Calculated properties

Within DFT-r2SCAN, CaBi2ZrO6 (space group P-6m2) is found to have an average electron effective mass of 0.67 m0.
Within OFR2, Hf2 S1 Se7 Ta2 (space group P3m1, No. 156) is found to have an electronic DOS in a window of about ±0.4 eV centered on the Fermi energy of 0.360 states/eV per atom.
Within r²SCAN+D3(BJ), C8H6S2 (space group P21/c, No. 14) (+2.4% shear, axes [001] and [010]) is found to have a lowest optical phonon frequency at Γ (imaginary shown as negative) of 35.78 cm^-1.
Ce1 Ir3 (space group R-3m, No. 166) (uniaxially strained by +0.8% along [11-20]) was studied in DFT-r2SCAN, where its cell volume per atom equals 17.9 Å³ per atom. As measured, unstrained Ce1 Ir3 (R-3m) has a volume of 17.65 Å³/atom (diffraction).
Co1 O6 Sr2 V1 (space group Fm-3m, No. 225) was studied in DFT (LDA) (remark: without LO-TO splitting), where its highest Γ-point phonon frequency equals 810 cm^-1.
Cd1 Pd5 Zn2 (space group P4/mmm, No. 123) was studied in PBEsol+DMFT, where its maximum long-time d-shell magnetic moment in the paramagnetic phase equals 0.023 μB, its maximum equal-time d-shell moment equals 0.566 μB and its ratio of the quasiparticle effective mass to the band mass equals 1.008.
Within DFT-r2SCAN, Na4 Np1 O5 (space group I4/m, No. 87) is found to have a calculated E_gap of 1.88 eV.
NbWCu2Al4 (space group C2) was studied in DFT-r2SCAN, where its cell volume per atom equals 14.6 Å³ per atom.
Within MACE-MPA-0 (machine-learned potential), Co4 Ni1 Ru1 (space group P3m1, No. 156) is found to have a lowest optical phonon frequency at Γ (imaginary shown as negative) of 74.66 cm^-1.
Within MACE-MPA-0 (machine-learned potential), Bi2 Fe1 Ni1 Zr4 (space group Pm, No. 6) (remark: without LO-TO splitting) is found to have a highest Γ-point phonon frequency of 174 cm^-1.
As5 B1 Ga2 In2 (space group R3m, No. 160) was studied in DFT-r2SCAN, where its electronic DOS in a window of about ±0.2 eV centered on the Fermi energy equals 0.030 states/eV per atom.
Bi2 O6 Sr1 (space group P-31m, No. 162) was studied in DFT-HSE06, where its calculated E_gap equals 2.70 eV. In experiments on it, the optical gap is 2.0 eV (diffuse reflectance).
Within TASK, P1 Sb1 Sr3 (space group Pmmn, No. 59) is found to have an energy at which optical absorption first reaches 10 per micrometre of 2.757 eV, a power reflection coefficient at 589 nm of 22.83 %, a RI at 589 nm of 2.828, an extinction coefficient k at 589 nm of 0.079, a RI at 193 nm of 1.780 and an extinction coefficient k at 193 nm of 1.632.
Ge3 Si2 (space group R3m, No. 160) was studied in PET-OMat-S (machine-learned potential), where its E_f equals 0.02 eV per atom.
Within DFT (LDA), C2H6Cd (space group P21/c, No. 14) is found to have a calculated E_gap of 3.64 eV.
Within r²SCAN+rVV10, Al1 La2 Mn1 O6 (space group R-3, No. 148) is found to have a cell volume per atom of 11.4 Å³ per atom.
Ca4 Cl1 P1 Se2 (space group I4/mmm, No. 139) was studied in DFT-r2SCAN (remark: doubtful), where its average electron effective mass equals 0.42 m0.
Within DFT-r2SCAN, Hf5Se4 (space group I4/m) is found to have a bulk modulus B0 of 95 GPa.
Cd1 Se2 Sn2 Te1 (space group Fmm2, No. 42) (keeping the GeSn2Se2Te lattice) was studied in OFR2, where its electronic DOS in a window of about ±0.2 eV centered on the Fermi energy equals 0.200 states/eV per atom.
Within rVV10, Br1 Cr1 I2 (space group Amm2, No. 38) (remark: not the ground state; doubtful) is found to have a directional harmonic mean hole mass ⟨1/mh*⟩⁻¹ of 2.076 m0.
Within MACE-MPA-0 (machine-learned potential), Al1 Cu3 Pt2 Ta1 Ti1 (space group Pmm2, No. 25) ((001) in-plane biaxial strain of -2%) is found to have a ΔE vs. the undeformed cell of 6.085 meV per atom and a mean biaxial stress (tension positive) of -3.485 GPa.
Zn2CuGaSe4 (space group Amm2) was studied in DFT-PBEsol, where its cell volume per atom equals 22.1 Å³ per atom.
Ni7 Rh3 (space group C2/m, No. 12) ((100) in-plane biaxial strain of -1%) was studied in DFT-PBEsol, where its calculated E_gap equals 0.00 eV.
Sr4TiCoO8 (space group Cmmm) was studied in DFT-HSE06, where its calculated E_gap equals 2.15 eV.
A two-dimensional (2D) nanosheet of Hg6 S3 Se2 Te1 was studied in HSE06@PBE (remark: doubtful), where its electron affinity equals 4.69 eV.
Within DFT-PBEsol, As1 Ca1 Li2 P1 (space group I4mm, No. 107) is found to have an E_f of -0.81 eV per atom.
Ag1 Al3 P2 Se2 (space group P-4m2, No. 115) (keeping the AgAl3As2Se2 lattice) was studied in WC, where its calculated direct band gap equals 1.226 eV.
Within RPA@r²SCAN, MgAuB4 (space group P6/mmm) is found to have an E_f of 0.25 eV per atom.
Ti4CoCu8Al3 (space group P4/mmm) (at 8 GPa) was studied in r²SCAN+rVV10, where its net magnetization equals 0.31 μB per atom.
Al1 Au1 B2 V4 (space group P-6m2, No. 187) was studied in MACE-MPA-0 (machine-learned potential), where its bulk modulus B0 equals 125 GPa.
Within SG4, C1 Ge4 Si1 (space group P3m1, No. 156) is found to have a cell volume per atom of 18.2 Å³ per atom.
ZrNbGaC (space group P-6m2) (P-6m2 order with 33% unlike pairs) was studied in SG4, where its electronic DOS in a window of about ±0.4 eV centered on the Fermi energy equals 0.361 states/eV per atom.